First-principles data

silica (SiO2) (No. 122)
functional: r2SCAN
frequency of the highest optical mode at q = 0 neglecting LO–TO splitting: 1211 cm⁻¹
fraction of the full-spectrum IR intensity in the strongest line between 770 and 1250 cm⁻¹: 28 %
IR intensity of the strongest mode between 770 and 1250 cm⁻¹: 747 km/mol per formula unit
volume-normalized sum of IR mode intensities from 770 to 1250 cm⁻¹: 60.67 km/mol per Å³
strongest IR peak position (770–1250 cm⁻¹): 1071 cm⁻¹
measured: SiO2 (P42/mnm): highest zone-centre phonon 966.2 cm⁻¹ (Raman)